DFT results

optB86b-vdW run on SbSeI (Pnma) finished: formation enthalpy = -0.3 eV atom⁻¹ [observed: formation enthalpy -77.31 kJ/mol (powder, 298 K, electromotive force)]
r2SCAN meta-GGA run on tetragonal Sr2MnTcO6 (I4/m) finished: atomic volume = 12 Å³ per atom